crystal, space group, case, theory, result, observed
GaN, P6_3/mmc, -, PBE, calculated smallest valence-to-conduction band gap at the same k-point 1.732 eV, "GaN (hexagonal, P63mc): band gap 3.5 eV (0 K)"
Sc2InAlN4, Cm, at 10 GPa, PET-OMat-S (machine-learned potential), volume per atom 10.6 A^3/atom, -
4H-SiC, P6_3mc, "(0001) plane strained biaxially by +3%, remaining dimensions unchanged", PBE+D3, calculated smallest valence-to-conduction band gap at the same k-point 3.271 eV, "unstrained SiC (cubic, F-43m): smallest direct gap 6.0 eV (300 K)"
Mg2Cd2SSeTe2, Pmm2, "(001) biaxial strain, ε = -1%", r²SCAN, volume per atom 29.6 A^3/atom, -
rock-salt NiO, -, in the MnO lattice, RPBE, magnetic moment per atom 0.99 μB/atom, -
SnCl4, P2/c, -, PBE+D3(BJ), ε(0) 7.7, -
RuVO4, Cmmm, "(001) plane strained biaxially by +1%, remaining dimensions unchanged", PBEsol+U, density of states within about 0.2 eV of the Fermi energy 0.567 states/eV per atom; energy difference ΔE with respect to the unstrained lattice 3.283 meV/atom; average in-plane stress (σ_xx + σ_yy)/2 (tensile > 0) 6.058 GPa, -
Cd3ZnSe4, P3m1, +1.5% shear strain between [11-20] and [1-100], HSE06@PBE, calculated VBM–CBM gap 1.33 eV, -
Bi2InSbTe6, R3m, "(0001) biaxial strain, ε = +1.2%", PBE+D3(BJ), volume per atom 32.5 A^3/atom, -
Ba2FeNbO6, I4/mmm, -, PBEsol, density 6.580 g/cc; mean nearest-neighbour distance 2.168 angstrom, -
La2Sc2N3F3, Pm, -, PBEsol, volume per atom 14.8 A^3/atom, -
B4P2AsSb, Pmm2, uniaxial [001] strain of +1%, GFN1-xTB (tight binding), calculated VBM–CBM gap 1.18 eV, -
GeSi2O6, C2, "(001) biaxial strain, ε = +1%", PBEsol, strain perpendicular to the (001) plane -0.380 %, -
In2GaAlO6, P-6m2, "(0001) biaxial strain, ε = -3%", PBE, cell parameter a 3.229 angstrom; lattice parameter c 12.44 angstrom; density 6.243 g/cc; mean nearest-neighbour distance 1.971 angstrom; shortest O–X distance (X in the first shell) 1.864 angstrom; longest O bond length in the first coordination shell 2.184 angstrom, -
rhombohedral BiAlO3, -, initial structure: R3c, MACE-MPA-0 (machine-learned potential), volume per atom 11.6 A^3/atom, -
HfTe2, P-3m1, "(0001) biaxial strain, ε = +2%", r²SCAN+rVV10, volume per atom 31.7 A^3/atom, -
NbO2, I4_1/amd, -, WC, density of states within about 0.2 eV of the Fermi energy 0.258 states/eV per atom, -
Rb3CrF6, Fm-3m, -, PBE+U, volume per atom 19.6 A^3/atom, -
Ga2CS, P3m1, "(10-10) plane strained biaxially by +3.6%, remaining dimensions unchanged", PBEsol, energy difference ΔE with respect to the unstrained lattice 24.09 meV/atom; average in-plane stress (σ_xx + σ_yy)/2 (tensile > 0) 6.104 GPa, -
6H-ZnS, -, "initial space group P63mc, form 2", PET-MAD-S 1.6 (machine-learned potential), volume per atom 19.6 A^3/atom, "ZnS (8-layer polytype, P63mc): volume 19.71 Å³/atom (diffraction)"
Sr4ScNbO8, C2/m, +1% uniaxial strain along [010], PBE, calculated VBM–CBM gap 2.39 eV, -
GeSi2C2, R3m, under 6 GPa, rev-vdW-DF2, volume per atom 12.2 A^3/atom, -
Suzuki phase Na6CdCl8, -, -, r²SCAN+D3(BJ), volume per atom 22.8 A^3/atom, -
B3AlIn2N6, P31m, -, PBEsol, volume per atom 9.6 A^3/atom, -